DFT results

compound	space group	case	theory	volume [Å³/atom]	lab value
SrCa3TeS3	Amm2	-	PBEsol	25.6	-
Pb$_{5}$Ge$_{2}$Si$_{3}$	Imm2, #44	-	PBEsol	29.4	-
ScSbO$_{4}$	Cmmm, #65	-1.6% strain applied along the [010] axis	r2SCAN	11.8	-
In$_{3}$BN$_{3}$P	P3m1, #156	(11$\bar{2}$0) in-plane biaxial strain of +1%	HISS	14.6	-
SnB$_{2}$ZrS$_{3}$O$_{3}$	P1, #1	-	HSE06	18.3	-
Pd$_{3}$Ag$_{2}$AuO$_{6}$	P2/m, #10	-	HSE06	13.7	-
ZrIr$_{2}$In	Fm$\bar{3}$m, #225	-	r2SCAN	17.3	-
HfTe	P$\bar{6}$m2, #187	4 GPa	r2SCAN	22.6	-
Cr$_{3}$MnSn$_{2}$	P4mm, #99	-	r2SCAN	14.0	-
GaAl2B2As5	R3m	-	PBEsol	19.0	-
AgNi$_{2}$Au$_{2}$Sn	Imm2, #44	-	HSE06	16.6	-
YScIn$_{2}$N$_{4}$	Cmmm, #65	-	r2SCAN	12.8	-
Na$_{2}$AlGaS$_{4}$	I$\bar{4}$, #82	-	LDA	21.4	-
α-Hf	-	(10$\bar{1}$0) in-plane biaxial strain of -0.5%	r2SCAN	22.2	unstrained Hf (P63/mmc): volume = 22.35 Å³/atom (diffraction)
AgSbSe	C2/m, #12	-	PBEsol	24.1	-
Hg$_{3}$Te$_{2}$Cl$_{2}$	I2$_{1}$3, #199	-	PBEsol	29.0	volume = 29.01 Å³/atom (diffraction)